crystal  symmetry  system  method  remark  result  lab value
NiBaO2  Cmcm  -  DFT (PBEsol)  without LO-TO splitting  top optical phonon 596 cm-1  -
SnIn  P4/mmm  -  RPA@r2SCAN  -  energy of formation 0.1 eV/atom  -
Sb4GaNAs4  I-4  -  MACE-MPA-0 (machine-learned potential)  doubtful: it relaxed to a cell whose proportions differ from the given one's by over 8%  volume 27 Å³/atom  -
ZnCd4SeTe4  I-4m2  -  r2SCAN+SOC  -  mean electron mass 0.09 m_e  -
In2Ni3Se2  R-3m  external pressure of 8 GPa  r2SCAN meta-GGA  -  density of states within about 0.2 eV of the Fermi level 0.475 states/eV per atom  -
Cu2Sn3Al  Fmm2  uniaxial [010] strain of -3.6%  DFT (PBEsol)  -  volume 19 Å³/atom  -
CrRbSe2  I-4m2  -  PBEsol+SOC  -  density of states within about 0.2 eV of the Fermi level 0.488 states/eV per atom; largest spin moment on one atom 2.927 μB; largest orbital moment on one atom, in size 0.004 μB  -
In5B2AsSb6  R3m  -  BEEF-vdW  doubtful: it includes the strain energy of another functional's geometry  energy of formation 0.2 eV/atom  -
Sc2TeS  R3m  -  r2SCAN meta-GGA  -  lowest optical phonon at the zone centre (negative if imaginary) 141.0 cm⁻¹  -
ScSr2O3Cl  P4/nmm  uniaxial [110] strain of +3%  HSE06 hybrid DFT  -  calculated smallest direct gap 5.618 eV  -
BiSeBr  R3m  -  rev-vdW-DF2  -  lowest optical phonon at the zone centre (negative if imaginary) 74.49 cm⁻¹; mean lattice thermal conductivity at 300 K 2.788 W/(m K); lattice thermal conductivity across the c axis at 300 K 3.727 W/(m K); lattice thermal conductivity along the c axis at 300 K 0.912 W/(m K); mean lattice thermal conductivity at 300 K with a single isotope of each element 2.806 W/(m K)  -
Sc3Se2S  Immm  uniaxial [001] strain of +2%  r2SCAN meta-GGA  -  volume 20 Å³/atom  -
ordered Al0.5Ga0.5  R-3m  -  r2SCAN meta-GGA  -  density of states within about 0.2 eV of the Fermi level 0.366 states/eV per atom; mean Fermi velocity 15.14 10⁵ m/s; Drude plasma energy (mean over directions) 12.89 eV; Drude plasma energy (in the basal plane) 12.84 eV; Drude plasma energy (along c) 13.00 eV; resistivity times mean free path, ρλ (mean over directions) 5.096 10⁻¹⁶ Ω m²  -
CuIr2Ba  R3m  -  r2SCAN meta-GGA  -  density 10.69 g/cm³; mean distance to the nearest neighbour 2.660 Å; lattice constant a 4.360 Å; lattice constant c 16.57 Å; mean distance from the Cu site to its 6 nearest neighbours 2.571 Å  -
GaNbO4  C2/m  -  HISS  -  calculated band gap 5.9 eV  -
KRb3Sr4Bi4  I4mm  +3.6% biaxial strain in the (001) plane, other dimensions held  SevenNet-0+D3(BJ) (machine-learned potential)  doubtful: it relaxed to a cell whose proportions differ from the given one's by over 8%  lowest optical phonon at the zone centre (negative if imaginary) 35.50 cm⁻¹  -
Ga2Ir3RuCa4Si2  Fmm2  -  r2SCAN+rVV10  doubtful: it includes the strain energy of another functional's geometry  energy of formation -0.7 eV/atom  -
ordered Cd0.25Zn0.75O  P-4m2  uniaxial [001] strain of -0.5%  r2SCANh  -  calculated band gap 1.5 eV  Cd0.25Zn0.75O (alloy, P63mc): band gap 2.46 eV (film, near-band-edge luminescence)
HfZr2VN4  Pmmm  -  BEEF-vdW  doubtful  volume 11 Å³/atom  -
InAlSi2S6  Cm  uniaxial [100] strain of +2.4%  HISS  -  calculated smallest direct gap 2.873 eV  -
Ni6Rh3ScY2  C2/m  -  r2SCAN+rVV10  -  density of states within about 0.4 eV of the Fermi level 0.743 states/eV per atom; spin polarisation near the Fermi level -41.12 %; largest spin moment on one atom 0.602 μB; energy of mixing from ScRhNi2 and YRhNi2 in the P4/mmm structure 6.582 meV/atom  -
ZnAu2Pt  P4mm  -  r2SCAN+rVV10  -  energy of formation -0.2 eV/atom  -
PdCoTi4  Cmmm  -  OFR2  -  density of states within about 0.2 eV of the Fermi level 0.750 states/eV per atom  -
TiAg2ZnS4  I-4  -  DFT (PBEsol)  -  hole mass (harmonic mean over directions) 0.959 m_e; shear modulus (Hill average) 14.01 GPa; Young's modulus (Hill average) 39.48 GPa; elastic constant C11 86.93 GPa; elastic constant C12 65.91 GPa  -